compound & symmetry & case & theory & remark & result & measured \\
\hline
Ba3MnAg10 & Immm & - & PBE & - & energy of formation -0.12 eV/atom & - \\
Li$_3$Ag$_3$Sn$_2$ & Pmm2 & - & PBE & - & energy of formation -0.26 eV/atom & - \\
MoVS$_4$ & - & atomically thin sheet, in-plane uniaxial ε = +2%, ⊥ shortest lattice translation & vdW-DF & - & density of states within about 0.2 eV of the Fermi level 0.566 states/eV per atom; energy relative to the unstrained cell 3.657 meV/atom; uniaxial stress, positive in tension 1.849 N/m & - \\
SnSi$_3$Se$_8$ & P$\bar{4}$ & - & LDA & - & calculated smallest direct gap 1.179 eV & - \\
Ga$_2$Al$_4$N$_3$Sb$_3$ & P3m1 & - & LDA & - & density of states within about 0.4 eV of the Fermi level 0.292 states/eV per atom & - \\
Cd$_5$HgS$_2$Se$_4$ & P3m1 & - & PBE+D3 & - & mean electron mass 0.06 m_e & - \\
Cd2ZnSe3 & Imm2 & - & HSE06@PBE & - & calculated band gap 1.61 eV & Cd2ZnSe3 (alloy, P63mc): band gap 1.99 eV (295 K, photoluminescence) \\
Mg$_3$ZnS$_4$ & Cmmm & - & PBEsol & - & density 3.258 g/cm³; mean distance to the nearest neighbour 2.555 Å; lattice constant a 7.262 Å; lattice constant b 10.29 Å; lattice constant c 3.634 Å; mean distance from the S site to its 6 nearest neighbours 2.571 Å & - \\
Ti$_2$Ta$_3$C$_5$ & C2/m & - & rVV10 & doubtful: it includes the strain energy of another functional's geometry & energy of formation -0.74 eV/atom & - \\
MnFe$_3$ & P4/mmm & - & PBE & doubtful: it includes the strain energy of another functional's geometry & energy of formation 0.07 eV/atom & - \\
ScInN2 & P3m1 & - & HSE06 & - & calculated band gap 2.51 eV & - \\
rutile IrO$_2$ & - & - & PBEsol & - & lattice constant a 4.477 Å; lattice constant c 3.156 Å; density 11.77 g/cm³; mean distance to the nearest neighbour 1.955 Å & a = 4.499, c = 3.153 Å (rutile, 300 K, synchrotron powder XRD), density 11.7 g/cm³ (tetragonal, 298 K) \\
Mn$_2$PdNiSb$_2$ & P$\bar{6}$2m & - & PET-OMat-S (machine-learned potential) & without LO-TO splitting & top optical phonon 223 cm-1 & - \\
cubic K2ReBr6 & Fm-3m & +2% biaxial strain in the (111) plane & HSE06@PBE & not the ground state & net moment 0.33 μB/atom & - \\
rock-salt AlSb & Fm$\bar{3}$m & - & r2SCAN & - & volume 23.5 Å³/atom & AlSb (F-43m): volume 28.86 Å³/atom (diffraction) \\
Hf$_2$Ta$_3$NbC$_6$ & Pm & under biaxial strain of -3% in the (001) plane & LDA & - & density of states within about 0.4 eV of the Fermi level 0.290 states/eV per atom & - \\